Simulation summary

crystal	symmetry	method	volume per atom [A^3/atom]	experimental value
ordered Cs0.5Rb0.5Cl	P4/mmm, No. 123	r2SCAN+rVV10	31.7	-
ZrNi8BeSi4	I4/mcm	r2SCAN	11.4	-
SmPdTl	P-62m, No. 189	PBEsol	22.2	volume = 22.42 Å³/atom (diffraction)
CoIrBe2	Fm-3m, No. 225	r2SCAN	10.0	-
Tm6MnBi2	P-62m, No. 189	r2SCAN	27.3	-
Cs4NiO2Br3	C2/m, No. 12	r2SCAN+U	39.8	-
C5H10N2Cl2	Pbcn, No. 60	r2SCAN+D4	10.8	-
KN3	P4/mmm	PBEsol	17.1	KN3 (I4/mcm): volume = 16.62 Å³/atom (diffraction)
HfPt	Pmma, No. 51	PBE	18.5	HfPt (Pm-3m): volume = 16.85 Å³/atom (diffraction)
Mn3BiSb	P-6m2	r2SCAN	21.2	-
LiWF5	P4/n, No. 85	r2SCAN+U	13.6	-
BaAl2Ge2	I4/mmm, No. 139	PBE	23.8	volume = 23.56 Å³/atom (diffraction)
CaRu2Ga2	I4/mmm, No. 139	r2SCAN	18.1	-
NaLu2PS2	R-3m, No. 166	r2SCAN+rVV10	21.5	-
Ba2CoRuO6	I4/mmm, No. 139	r2SCAN	12.9	-
Zr4Ta2C5	C2/m, No. 12	r2SCAN	13.4	-